First-principles data

compound	space group	case	functional	remark	result	lab value
ordered PtSe<sub>1.2</sub>Te<sub>0.8</sub>	P-3m1	uniaxial strain ∥ [1-100]: +1.5%	rev-vdW-DF2	-	density of states within about 0.4 eV of the Fermi level 0.359 states/eV per atom	-
Fe<sub>3</sub>Pt<sub>2</sub>Pd	P4/mmm	up-up-down magnetic order	WC	-	density of states within about 0.4 eV of the Fermi level 1.246 states/eV per atom; spin polarisation near the Fermi level -10.45 %; largest spin moment on one atom 2.858 μB; energy relative to the parallel start 163.9 meV per Fe atom	-
Ti<sub>3</sub>NO<sub>2</sub>	P-3m1	-	HISS	-	computed band gap 0.00 eV	-
YPd<sub>2</sub>Mg<sub>3</sub>	P6/mmm	at the lattice parameters of YNi<sub>2</sub>Mg<sub>3</sub>	HSE03	-	computed band gap 0.00 eV	-
CaAuAg3	I4mm	-	GGA-PBEsol	-	lowest optical phonon at the zone centre (negative if imaginary) 73.54 cm⁻¹	-
NbPt3S3Se5	P3m1	-	rVV10	-	formation energy -0.48 eV per atom	-
WTe<sub>2</sub> (tungsten ditelluride)	Cmce	-	DFT-LDA	-	volume 24.0 Å³ per atom	-
SiO<sub>2</sub> (silica)	P-3m1	-	optB88-vdW	-	elastic constant C33 60.28 GPa; elastic constant C44 5.02 GPa; Poisson's ratio (Hill average) 0.269	SiO2 (amorphous): Poisson's ratio = 0.17
rock-salt SnTe	Fm-3m	+0.5% uniaxial strain along [111]	DFT-LDA	-	volume 31.0 Å³ per atom	unstrained SnTe (Fm-3m): volume = 31.11 Å³/atom (diffraction)
Ag<sub>3</sub>Ni	P4/mmm	-	r²SCAN	without LO-TO splitting	highest zone-center phonon 214 cm⁻¹	-
ZrTa<sub>3</sub>C<sub>4</sub>	Pm-3m	-	HSE	-	formation energy -0.81 eV per atom	-
BaRh2S6	P-31m	-	BLYP	doubtful: it includes the strain energy of another functional's geometry	formation energy -0.50 eV per atom	-